Computed values

When Pr2O2S in P-3m1 (+1.5% biaxial strain in the (11-20) plane) is calculated with r²SCAN, the largest local magnetic moment (spin contribution) is 1.836 Bohr magnetons.
When C12H14Cl2N2O8 in P-1 is calculated with HSE06+BSE, the binding energy of the first direct exciton is 1.134 eV, the optical gap (lowest bright exciton) is 3.632 eV and the refractive index n at 589 nm with electron-hole interaction is 1.746.
We ran r²SCAN on Ti5In2 in C2/m (-3% axial strain in the [001] direction) and found that its V/N is 18 Å3/atom.
When InB2As3 in P63/m is calculated with SOGGA, the DOS within ~0.4 eV of EF is 0.158 states/eV per atom.
When PdPt3Se8 in R-3 is calculated with GFN1-xTB (tight binding), the V/N is 20 Å3/atom.
We ran PET-MAD-S 1.6 (machine-learned potential) on Cd6Zn2Se5Te3 in P3m1 (remark: without LO-TO splitting) and found that its ω_max(Γ) is 224 1/cm.
When PbGeSi in P-3m1 (on the lattice of SnGeSi) is calculated with MS2, the computed bandgap is 0.0 eV.
When tetragonal TiRh (+1% isotropic strain within the (001) plane) is calculated with r²SCAN (remark: doubtful), the energy difference ΔE with respect to the unstrained lattice is 1.834 meV/atom.
We ran r²SCAN on post-perovskite Fe2O3 in Cmcm and found that its V/N is 10 Å3/atom. In experiments on Fe2O3 (R-3c), the volume is 10.09 Å³/atom (diffraction).
We ran HSE on In2ScB2N5 in Cm and found that its computed bandgap is 2.4 eV.
We ran GGA-PBEsol on Bi2AlS4I in C2/m (+1% isotropic strain within the (001) plane) and found that its V/N is 26 Å3/atom.
We ran HSE06+D3 on InSe in C2/m (-1.5% isotropic strain within the (100) plane) and found that its lattice constant a is 11.60 Å, its unit-cell parameter b is 4.012 Å, its lattice parameter c is 5.030 Å, its theoretical density is 5.856 g/cm³, its average nearest-neighbour interatomic distance is 2.656 Å and its shortest center-to-vertex distance in the Se coordination polyhedron is 2.656 Å. When unstrained InSe (phase not stated) is measured, the density is 5.55 g/cm³.
When NaCa2Ga4 in Immm is calculated with MACE-MPA-0 (machine-learned potential) (remark: doubtful: it relaxed to a cell whose proportions differ from the given one's by over 8%), the V/N is 24 Å3/atom.
We ran GGA-PBEsol on TiCo3Pd5 in Imm2 and found that its V/N is 13 Å3/atom.
We ran GFN1-xTB (tight binding) on NbS2 in R-3m (+1.2% biaxial strain in the (0001) plane) and found that its DOS within ~0.2 eV of EF is 1.141 states/eV per atom, its Fermi velocity averaged over the Fermi surface is 1.795 10⁵ m/s, its energy difference ΔE with respect to the unstrained lattice is 1.758 meV/atom and its direction-averaged in-plane stress σip (positive for tension) is 1.038 GPa.
We ran rev-vdW-DF2 on C2HgN2Se2 in C2/m (at p = 2 GPa) and found that its harmonic mean of the directional hole effective masses is 0.804 m0.
We ran B1WC on Sr2CuF6 in Cmce (+1% axial strain in the [100] direction) and found that its largest local magnetic moment (spin contribution) is 0.765 Bohr magnetons.
We ran MACE-MPA-0 (machine-learned potential) on Nb2Ir2GaBi in I-42d and found that its softest optical mode frequency at q = 0 (negative if unstable) is 80.28 1/cm.
We ran r²SCAN on Ru5Ni3 in Im-3m and found that its DOS within ~0.2 eV of EF is 1.071 states/eV per atom, its spin polarisation near the Fermi level is 15.18 % and its largest local magnetic moment (spin contribution) is 1.251 Bohr magnetons.
We ran GGA-PBEsol on BaLi2O2 in I41/amd and found that its harmonic mean of the directional hole effective masses is 1.086 m0.
When Y3AlO6 in R3 (at 3 GPa) is calculated with HSE06@PBE, the computed direct band gap is 6.505 eV.
When Cs2RbAsF6 in Fm-3m (+2.4% isotropic strain within the (110) plane) is calculated with DFT-LDA, the computed direct band gap is 4.327 eV.
We ran GGA-PBEsol on NaBaHgBi in F-43m (remark: doubtful) and found that its ε(0) is 39.
When Mg2Zn2S2TeSe in Pm is calculated with HSE06+BSE, the median energy of optical excitations is 5.362 eV.